Calculated properties

Q: What does DFT-PBEsol give for NbN (I41md)?
A: The elastic modulus C33 is 652.3 GPa, the elastic modulus C44 is 226.7 GPa, the Poisson's ratio (Voigt–Reuss–Hill average) is 0.205, the polycrystalline longitudinal sound velocity is 8.974 km/s, the transverse acoustic velocity vT in polycrystalline form is 5.468 km/s and the θD from the mean sound velocity is 817.0 K.
Measurements on NbN (hexagonal epsilon-NbN, P63/mmc) find a Poisson's ratio of 0.272 (ceramic, 300 K, ultrasonic interferometry), a longitudinal speed of sound of 8.77 km/s (ceramic, 300 K, ultrasonic interferometry), a transverse speed of sound of 4.91 km/s (ceramic, 300 K, ultrasonic interferometry) and a Debye temperature of 738 K (ceramic, 300 K, from elastic constants, ultrasonic interferometry).

Task: estimate the PBE+D3(BJ) result for wurtzite copper monochloride (P6₃mc).
Answer: elastic modulus C33 86.01 GPa, elastic modulus C44 7.68 GPa, Poisson's ratio (Voigt–Reuss–Hill average) 0.431, polycrystalline longitudinal sound velocity 3.981 km/s, transverse acoustic velocity vT in polycrystalline form 1.386 km/s and θD from the mean sound velocity 175.4 K
When CuCl (F-43m) is measured, the Debye temperature is 179 K. When CuCl (zincblende, F-43m) is measured, the Poisson's ratio is 0.396 (Hill average from single-crystal stiffnesses, ultrasonic pulse), the longitudinal speed of sound is 3.512 km/s (Hill average from single-crystal stiffnesses, ultrasonic pulse) and the transverse speed of sound is 1.456 km/s (Hill average from single-crystal stiffnesses, ultrasonic pulse).

Task: estimate the DFT-PBEsol result for GaBSb₂ (P3m1).
Answer: elastic modulus C33 170.5 GPa, elastic modulus C44 35.52 GPa, Poisson's ratio (Voigt–Reuss–Hill average) 0.263, theoretical Vickers hardness (Hv, empirical model) 5.887 GPa, polycrystalline longitudinal sound velocity 4.525 km/s and transverse acoustic velocity vT in polycrystalline form 2.568 km/s

Task: estimate the DFT-PBEsol result for TaCuCoAl (P4mm).
Answer: elastic modulus C33 258.0 GPa, elastic modulus C44 131.2 GPa, intraband plasma frequency ωp (isotropic average) 4.573 eV, bare in-plane plasma frequency ωp,ab 5.164 eV, c-axis Drude plasma frequency 3.067 eV and bulk resistivity × MFP, directional mean 11.67 10⁻¹⁶ Ω m²

Task: estimate the DFT-PBE result for SrLi₂Si₂ (I4/mmm).
Answer: elastic modulus C33 53.95 GPa, elastic modulus C44 37.77 GPa, Poisson's ratio (Voigt–Reuss–Hill average) 0.172, polycrystalline longitudinal sound velocity 5.627 km/s, transverse acoustic velocity vT in polycrystalline form 3.543 km/s and θD from the mean sound velocity 419.4 K

Task: estimate the DFT-PBEsol result for PbZnSe₂ (R-3m).
Answer: elastic modulus C33 104.4 GPa, elastic modulus C44 29.71 GPa, Poisson's ratio (Voigt–Reuss–Hill average) 0.342, polycrystalline longitudinal sound velocity 3.547 km/s, transverse acoustic velocity vT in polycrystalline form 1.740 km/s and θD from the mean sound velocity 204.7 K

Q: What does DFT (LDA) give for silicon(IV) sulfide (SiS₂) (P3₂21)?
A: The elastic modulus C33 is 128.8 GPa, the elastic modulus C44 is 29.27 GPa, the Poisson's ratio (Voigt–Reuss–Hill average) is 0.296, the polycrystalline longitudinal sound velocity is 5.128 km/s, the transverse acoustic velocity vT in polycrystalline form is 2.760 km/s and the θD from the mean sound velocity is 336.9 K.

Task: estimate the DFT-PBEsol result for Cs₂HgS₂O₆ (R-3m).
Answer: elastic modulus C33 33.83 GPa, elastic modulus C44 9.79 GPa, Poisson's ratio (Voigt–Reuss–Hill average) 0.384, polycrystalline longitudinal sound velocity 3.000 km/s, transverse acoustic velocity vT in polycrystalline form 1.300 km/s and θD from the mean sound velocity 167.6 K

Task: estimate the DFT-PBE result for NaLaPI (P4/mmm).
Answer: elastic modulus C33 63.40 GPa, elastic modulus C44 13.24 GPa, Poisson's ratio (Voigt–Reuss–Hill average) 0.257, polycrystalline longitudinal sound velocity 4.056 km/s, transverse acoustic velocity vT in polycrystalline form 2.318 km/s and θD from the mean sound velocity 245.8 K

Q: What does WC give for Bi₂AlFeO₆ (R3) (remark: not the ground state)?
A: The elastic modulus C33 is 180.7 GPa, the elastic modulus C44 is 65.14 GPa, the Poisson's ratio (Voigt–Reuss–Hill average) is 0.287, the polycrystalline longitudinal sound velocity is 5.188 km/s, the transverse acoustic velocity vT in polycrystalline form is 2.835 km/s and the θD from the mean sound velocity is 414.2 K.

Task: estimate the optB88-vdW result for trigonal elemental selenium (P3₁21) (remark: doubtful: it relaxed to a cell whose proportions differ from the given one's by over 8%).
Answer: elastic modulus C33 86.15 GPa, elastic modulus C44 28.38 GPa and Poisson's ratio (Voigt–Reuss–Hill average) 0.246
Measurements on it find a C33 of 83.6 GPa (single crystal), a C44 of 14.9 GPa (hexagonal, single crystal, 300 K) and a Poisson's ratio of 0.27 (from measured elastic constants, ultrasonic).

Task: estimate the DFT-PBE result for wurtzite zinc telluride.
Answer: elastic modulus C33 87.86 GPa and elastic modulus C44 18.47 GPa

Q: What does DFT-PBE give for Al₃PNSb (P3m1)?
A: The elastic modulus C33 is 163.2 GPa, the elastic modulus C44 is 22.22 GPa, the Poisson's ratio (Voigt–Reuss–Hill average) is 0.349, the polycrystalline longitudinal sound velocity is 5.366 km/s, the transverse acoustic velocity vT in polycrystalline form is 2.586 km/s and the θD from the mean sound velocity is 321.9 K.

Task: estimate the DFT-PBE result for tantalum monophosphide (TaP) (P-62m).
Answer: elastic modulus C33 290.7 GPa, elastic modulus C44 81.27 GPa, Poisson's ratio (Voigt–Reuss–Hill average) 0.344, polycrystalline longitudinal sound velocity 4.907 km/s, transverse acoustic velocity vT in polycrystalline form 2.396 km/s and θD from the mean sound velocity 305.4 K

Task: estimate the PBE+D4 result for Zn₂SSe (P-4m2).
Answer: elastic modulus C33 95.26 GPa, elastic modulus C44 41.25 GPa, Poisson's ratio (Voigt–Reuss–Hill average) 0.313, polycrystalline longitudinal sound velocity 4.820 km/s, transverse acoustic velocity vT in polycrystalline form 2.516 km/s and θD from the mean sound velocity 302.9 K

Q: What does revPBE give for wurtzite magnesium telluride?
A: The elastic modulus C33 is 53.54 GPa, the elastic modulus C44 is 10.87 GPa, the Poisson's ratio (Voigt–Reuss–Hill average) is 0.330, the polycrystalline longitudinal sound velocity is 3.686 km/s, the transverse acoustic velocity vT in polycrystalline form is 1.855 km/s and the θD from the mean sound velocity is 188.8 K.

Q: What does DFT (LDA) give for rhombohedral germanium(II) selenide?
A: The elastic modulus C33 is 67.14 GPa, the elastic modulus C44 is 50.11 GPa, the Poisson's ratio (Voigt–Reuss–Hill average) is 0.216, the polycrystalline longitudinal sound velocity is 4.252 km/s, the transverse acoustic velocity vT in polycrystalline form is 2.558 km/s and the θD from the mean sound velocity is 304.5 K.

Task: estimate the DFT-PBE result for SrPdO2 (P4/mmm).
Answer: elastic modulus C33 131.4 GPa, elastic modulus C44 34.78 GPa, Poisson's ratio (Voigt–Reuss–Hill average) 0.288, polycrystalline longitudinal sound velocity 5.242 km/s, transverse acoustic velocity vT in polycrystalline form 2.860 km/s and θD from the mean sound velocity 386.6 K

Task: estimate the DFT-PBEsol result for ScInN₂ (P3m1).
Answer: elastic modulus C33 369.6 GPa and elastic modulus C44 96.94 GPa

Task: estimate the DFT-PBE result for C40 TaSi2 (P6422).
Answer: elastic modulus C33 460.9 GPa and elastic modulus C44 135.9 GPa
Experiment gives TaSi2 (P6422) a C33 of 467.7 GPa (resonant ultrasound spectroscopy) and a C44 of 143.7 GPa (295 K, resonant ultrasound spectroscopy).

Task: estimate the DFT-PBEsol result for ScN (P63mc) (on the lattice of InN).
Answer: elastic modulus C33 127.7 GPa, elastic modulus C44 58.62 GPa, Poisson's ratio (Voigt–Reuss–Hill average) 0.277, polycrystalline longitudinal sound velocity 7.316 km/s, transverse acoustic velocity vT in polycrystalline form 4.065 km/s and θD from the mean sound velocity 540.9 K
When unstrained ScN (Fm-3m) is measured, the Debye temperature is 721 K.

Task: estimate the vdW-DF-cx result for PbGeSSe (R3m).
Answer: elastic modulus C33 84.74 GPa, elastic modulus C44 50.69 GPa, Poisson's ratio (Voigt–Reuss–Hill average) 0.250, polycrystalline longitudinal sound velocity 3.957 km/s, transverse acoustic velocity vT in polycrystalline form 2.284 km/s and θD from the mean sound velocity 259.8 K

Q: What does DFT-PBEsol give for BaCaHf2O6 (P4/mmm)?
A: The elastic modulus C33 is 357.3 GPa, the elastic modulus C44 is 61.29 GPa, the Poisson's ratio (Voigt–Reuss–Hill average) is 0.275, the polycrystalline longitudinal sound velocity is 6.220 km/s, the transverse acoustic velocity vT in polycrystalline form is 3.468 km/s and the θD from the mean sound velocity is 477.7 K.

Task: estimate the DFT-PBE result for Sc₂InN₃ (P-3m1).
Answer: elastic modulus C33 364.6 GPa and elastic modulus C44 92.04 GPa